Simulation summary

[RPBE] diamond-cubic germanium(1 1 0) slab, 8.0 Å film, hydrogen-capped: theoretical Eg = 0.81 eV
[PET-MAD-S 1.6 (machine-learned potential)] Hf3Se5Te in Cm, monoclinic, 2D sheet, 1 layer (remark: doubtful: it includes the strain energy of another functional's geometry): heat of formation = -1.43 eV per atom
[PW91] marcasite-type FeP2 in Pnnm: theoretical Eg = 0.41 eV; vs measured: band gap = 0.4 eV (C18)
[PBEsol] B19 TiPt(0 0 1) slab, 19.3 Å film: average nearest-neighbour interatomic distance = 2.702 Å, geometric slab thickness excluding atomic radii = 17.19 Å, shortest interatomic contact = 2.662 Å
[r2SCAN] Sn2GeSi in P3m1, neutral Si vacancy (next to 1 Ge and 3 Sn), 32-atom cell: average outward movement of the atoms coordinating the defect site = -0.291 Å, maximum atomic displacement in the host lattice = 0.621 Å
[r2SCAN] stishovite (SiO2) in P42/mnm, (001) surface, 8.1 Å film: EA = 3.66 eV; vs measured: SiO2 (amorphous): electron affinity = 0.9 eV (300 K, approximate)
[r2SCAN] PdNiGe in Amm2, (010) surface, 22.2 Å film: theoretical Eg = 0.00 eV
[PBE] Ni2GeSi in P21, (100) surface, 9.1 Å film: work function Φ = 4.58 eV
[HSE06@PBE] gallium(III) nitride (GaN), (10-10) slab, about 14 Å thick: theoretical minimum direct band gap = 2.897 eV
[LDA] Bi3Se4 in R-3m (remark: doubtful: it includes the strain energy of another functional's geometry): heat of formation = -0.34 eV per atom; vs measured: formation enthalpy = -204.5 kJ/mol (powder, 298 K, EMF of concentration cells)
[HSE06@PBE] LiInO2 in I41/amd, (001) surface, 9.5 Å film: ionization potential = 6.45 eV
[PBEsol] Li6Ta2NbO6 in P-31m, trigonal: atomic volume = 8.9 Å³ per atom
[PBE] Si6GeC5 in P31m, trigonal, Si_C^{0} (site 1 of 2), 36-atom cell, from the pure elements: defect formation enthalpy ΔHf = 3.09 eV
[PBE] Al2GaB3N3P3 in P31m, trigonal: atomic volume = 11.8 Å³ per atom
[r2SCAN] aluminum oxide (Al2O3) in R3m, rhombohedral: length of lattice vector a = 3.003 Å, cell parameter along the c axis = 17.34 Å
[PBEsol] N-melilite La2Si3N4O3(1 0 0) slab, 11.7 Å film: average nearest-neighbour interatomic distance = 1.775 Å, geometric slab thickness excluding atomic radii = 10.30 Å, shortest interatomic contact = 1.582 Å